Sc5Co4Ga [P4/mmm] by r²SCAN -> volume 16.2 Å³/atom
Hf₂ZrSSe₅ [Cm] by HSE06+D3 -> volume 25.3 Å³/atom
In₂SSe₂ [C2/m] by LDA -> volume 26.3 Å³/atom
KCdFBr2 [P21/m] by HSE06 -> volume 29.5 Å³/atom
ordered LaZn₀.₂₅Cd₀.₅Hg₀.₂₅Si [C2] by PBEsol -> volume 23.6 Å³/atom
Zr₂Zn₃ [Fdd2] by PBEsol -> volume 17.2 Å³/atom
BaAu₂GaAl [I4̄m2] by PBEsol -> volume 22.4 Å³/atom
ZnCd4SeSTe3 [Cm] by HSE06 -> volume 30.5 Å³/atom
ordered Sn₀.₂₅Si₀.₇₅ [P1] by MACE-MPA-0 (machine-learned potential) -> volume 21.2 Å³/atom
LiVOsPb [F4̄3m] by HSE06 -> volume 15.3 Å³/atom
CaZnGe [P6̄2m] by SevenNet-l3i5 (machine-learned potential) -> volume 21.0 Å³/atom
ScPtCuSn [F4̄3m] by mBEEF -> volume 16.7 Å³/atom
Ba3LaRuZnO8 [Amm2] by r²SCAN -> volume 15.3 Å³/atom
ordered In₀.₂Ga₀.₈P₀.₈Sb₀.₂ [Imm2] by PBEsol -> volume 22.5 Å³/atom
Ba₂AgSbO₆ [I4/m] by r²SCAN+D4 -> volume 14.5 Å³/atom
Ta₄Ru₂NiPdSn₄ [I4̄] by r²SCAN+rVV10 -> volume 19.0 Å³/atom
NiAu₅Cu₆ [Cmmm] by EAM (force field) -> volume 14.0 Å³/atom
Zn₃Se₂Te [F222] by OFR2 -> volume 24.0 Å³/atom
Ba₃SrPd₂Au [R3m] by PET-OMAD-S (machine-learned potential) -> volume 31.8 Å³/atom
Sr2CeO4 [Pbam] by HSE06 -> volume 16.2 Å³/atom
Hf₂NbVN₄ [Cm] by r²SCAN -> volume 10.9 Å³/atom
Ni₄Au₂Sn₇ [C2/m] by MACE-MPA-0 (machine-learned potential) -> volume 20.0 Å³/atom
TiNbCN [C2/m] by PBEsol -> volume 10.2 Å³/atom
PtTa₂S₂Se₄ [C2/m] by r²SCAN+D3(BJ) -> volume 21.1 Å³/atom
Nb₂VMo [F4̄3m] by r²SCAN -> volume 16.1 Å³/atom
PdCu₅ [Cmmm] by r²SCAN -> volume 12.1 Å³/atom
GaNbO4 [I41md] by r²SCAN -> volume 10.9 Å³/atom; vs lab value: GaNbO4 (C2): volume = 12.59 Å³/atom (diffraction)
Mn₈Co₁₀NiPd [I4/mmm] by PET-OMat-S (machine-learned potential) -> volume 11.7 Å³/atom
Ni₄CuAuAl₁₀ [C2] by PBEsol -> volume 13.6 Å³/atom
H2Cd2O3 [P-3m1] by rVV10 -> volume 11.5 Å³/atom
WTiO₄ [P2₁] by r²SCAN+rVV10 -> volume 9.8 Å³/atom
ordered Sn₀.₅Ge₀.₅S₁.₅Se₀.₂₅Te₀.₂₅ [Cm] by PET-OMat-S (machine-learned potential) -> volume 23.8 Å³/atom